DFT results

Crystal, Space group, Case, experiment, Theory, Remark, Result
zinc-blende beryllium selenide, F4̄3m, under biaxial strain of -0.8% in the (110) plane, "unstrained BeSe (zincblende, F-43m): smallest direct gap = 5.5 eV (direct gap at zone centre)", DD-RSH-CAM, -, theoretical smallest direct gap 5.859 eV
Ca₅Sb₂OTe, P4/mmm, -, -, r2SCAN+rVV10, -, theoretical smallest direct gap 1.205 eV
Ge₅Si₃, R3m, +2.4% uniaxial strain parallel to [112̄0], -, HSE06, -, "theoretical smallest direct gap 1.034 eV; energy relative to the unstrained cell 5.808 meV/atom; uniaxial stress, positive in tension 3.517 GPa"
rhombohedral KNbO3, R3m, +1.6% biaxial strain in the (11-20) plane, -, WC, -, theoretical smallest direct gap 3.222 eV
RbCa₂Cl₅, Immm, sheared by +2.4% between the [010] and [100] axes, -, DD-r2SCANH+SOC, -, theoretical smallest direct gap 8.067 eV
Fr₅CuO₂Te, P4/mmm, -, -, N12-SX, -, theoretical smallest direct gap 1.526 eV
SrZrO3, R3c, on the lattice of CaZrO3, -, HSE06, -, theoretical smallest direct gap 5.794 eV
Cd₂Hg₂ZnS₅, I4̄m2, -, -, r2SCAN, -, theoretical smallest direct gap 0.885 eV
KRhSe₂, R3̄m, -, -, HSE06, -, theoretical smallest direct gap 1.960 eV
AuCu₂SbS₄, I4̄2m, +2% uniaxial strain parallel to [001], -, HSE06, doubtful, theoretical smallest direct gap 0.542 eV
ZrSe₂ (zirconium diselenide), R3m, -, ZrSe2 (P-3m1): smallest direct gap = 1.61 eV, HSE06+D3(BJ), -, theoretical smallest direct gap 1.577 eV
SnHgTeSe, Cm, -, -, B1WC, -, theoretical smallest direct gap 1.467 eV